DFT results

[hybrid DFT (HSE06)] Y2Sc3AlN6 (space group Cm): computed smallest direct gap = 1.554 eV
[PET-OMat-S+D3(BJ) (machine-learned potential)] Sb4S3Te3 (space group C2/m), -1% (001) biaxial strain: volume = 28 Å³/atom
[PET-OMat-S (machine-learned potential)] Al2Pd3Ti (space group P-3m1): shear modulus (Hill average) = 33.12 GPa, Young's modulus (Hill average) = 92.48 GPa, elastic constant C11 = 215.6 GPa, elastic constant C12 = 125.8 GPa, elastic constant C13 = 103.7 GPa, elastic constant C33 = 236.9 GPa
[MACE-MPA-0 (machine-learned potential)] BiTaP2O10 (space group Pm) (remark: without LO-TO splitting): highest zone-center phonon frequency = 1189 cm-1
[DFT-PBEsol] GaInPAs (space group P-4m2), +1.5% (001) biaxial strain: hole mass (harmonic mean over directions) = 0.068 m_e, energy relative to the unstrained cell = 3.137 meV/atom, mean in-plane stress, positive in tension = 1.422 GPa
[DFT-PBE] rhodium sesquioxide (Rh2O3) (space group R-3c), -1.5% (10-10) biaxial strain: mean electron effective mass = 2.30 m_e
[DFT-PBE] GaInAsSb (space group P3m1), +1% (0001) biaxial strain: density of states within about 0.2 eV of the Fermi level = 0.118 states/eV per atom, energy relative to the unstrained cell = 1.611 meV/atom, mean in-plane stress, positive in tension = 0.882 GPa
[DFT-PBE] L12 Pt3Sc: volume = 16 Å³/atom; vs measured: volume 15.45 Å³/atom (diffraction)